Calculated properties

hexagonal SnZnSr (P6<sub>3</sub>/mmc, hexagonal) / PET-OMAD-S (machine-learned potential) (remark: without LO-TO splitting) / ω<sub>max</sub>(Γ): 197 cm^-1
monoclinic ThCs<sub>2</sub>Cl<sub>4</sub>IBr (Cm, monoclinic) / PET-OMat-S (machine-learned potential) (remark: without LO-TO splitting) / ω<sub>max</sub>(Γ): 276 cm^-1
trigonal SrSbPO<sub>6</sub> (P312, trigonal) / DFT-r2SCAN (remark: without LO-TO splitting) / ω<sub>max</sub>(Γ): 764 cm^-1
trigonal Cu<sub>2</sub>Mg<sub>2</sub>Ba<sub>3</sub>P<sub>4</sub> (P-3m1, trigonal) / DFT-HSE06 (remark: without LO-TO splitting) / ω<sub>max</sub>(Γ): 348 cm^-1
orthorhombic Cu<sub>2</sub>Au (Immm, orthorhombic) / DFT-PBEsol (remark: without LO-TO splitting) / ω<sub>max</sub>(Γ): 204 cm^-1
wakefieldite (yttrium orthovanadate), shear strain of +3% between the [001] and [100] directions / DFT-PBEsol (remark: without LO-TO splitting) / ω<sub>max</sub>(Γ): 902 cm^-1; vs expt.: unstrained YVO4 (I41/amd): highest zone-centre phonon 891 cm⁻¹ (powder, FT-Raman)
monoclinic NbRb<sub>2</sub>CsSe<sub>3</sub>Te (Cm, monoclinic) / DFT-r2SCAN (remark: without LO-TO splitting) / ω<sub>max</sub>(Γ): 319 cm^-1
cubic VHfF<sub>6</sub> (Fm-3m, cubic) / DFT-r2SCAN (remark: without LO-TO splitting) / ω<sub>max</sub>(Γ): 653 cm^-1
tetragonal CsCl<sub>2</sub> (I4/mmm, tetragonal), under uniaxial strain of -1.5% in the [100] direction / DFT-r2SCAN (remark: without LO-TO splitting) / ω<sub>max</sub>(Γ): 340 cm^-1
SrAuSb (P-6m2), -0.8% uniaxial strain along [11-20] / MACE-MPA-0 (machine-learned potential) (remark: without LO-TO splitting) / ω<sub>max</sub>(Γ): 147 cm^-1
monoclinic CdCa<sub>2</sub>IBr<sub>5</sub> (Cm, monoclinic), under uniaxial strain of +2.4% in the [010] direction / rVV10 (remark: without LO-TO splitting) / ω<sub>max</sub>(Γ): 224 cm^-1
orthorhombic AgSrAsO<sub>4</sub> (Cmcm, orthorhombic) / PET-OMat-S (machine-learned potential) (remark: without LO-TO splitting) / ω<sub>max</sub>(Γ): 785 cm^-1
hexagonal NbTaCN (P6<sub>3</sub>mc, hexagonal) / MACE-MPA-0 (machine-learned potential) (remark: without LO-TO splitting) / ω<sub>max</sub>(Γ): 542 cm^-1
LaYAl2In2 (P-3m1) / PET-OMAD-S (machine-learned potential) (remark: without LO-TO splitting) / ω<sub>max</sub>(Γ): 306 cm^-1
hexagonal aluminum antimonide (AlSb) (P6<sub>3</sub>/mmc, hexagonal), -2% (0001) biaxial strain / DFT-PBEsol (remark: without LO-TO splitting) / ω<sub>max</sub>(Γ): 232 cm^-1; vs expt.: unstrained AlSb (F-43m): highest zone-centre phonon 319 cm⁻¹ (infrared reststrahlen reflectivity)
hexagonal cadmium telluride, +3% (11-20) biaxial strain / DFT-HSE06 (remark: without LO-TO splitting) / ω<sub>max</sub>(Γ): 130 cm^-1; vs expt.: unstrained CdTe (F-43m): highest zone-centre phonon 141 cm⁻¹ (Raman scattering)
cubic V<sub>4</sub>WZr (F-43m, cubic) / DFT-HSE06 (remark: without LO-TO splitting) / ω<sub>max</sub>(Γ): 315 cm^-1
monoclinic PbCdSr<sub>2</sub>S<sub>4</sub> (P2/m, monoclinic) / DFT-PBEsol (remark: without LO-TO splitting) / ω<sub>max</sub>(Γ): 264 cm^-1
hexagonal CuPdCd<sub>2</sub>P<sub>2</sub> (P-6m2, hexagonal) / DFT-HSE06 (remark: without LO-TO splitting) / ω<sub>max</sub>(Γ): 341 cm^-1
tetragonal ZnYSbO (P4/nmm, tetragonal) / DFT-PBEsol (remark: without LO-TO splitting) / ω<sub>max</sub>(Γ): 462 cm^-1
half-Heusler CoVSb, pressurized to 2.5 GPa / DFT (LDA) (remark: without LO-TO splitting) / ω<sub>max</sub>(Γ): 270 cm^-1
tetragonal MnScAsO (P4/nmm, tetragonal), biaxially strained by +1% in the (001) plane, cell otherwise fixed / DFT-HSE06 (remark: without LO-TO splitting) / ω<sub>max</sub>(Γ): 475 cm^-1
monoclinic InCuBeSe<sub>3</sub> (Cm, monoclinic) / PET-OMAD-S (machine-learned potential) (remark: without LO-TO splitting) / ω<sub>max</sub>(Γ): 504 cm^-1
tetragonal Al<sub>3</sub>Au<sub>4</sub> (I4/mmm, tetragonal) / DFT-PBEsol (remark: without LO-TO splitting) / ω<sub>max</sub>(Γ): 350 cm^-1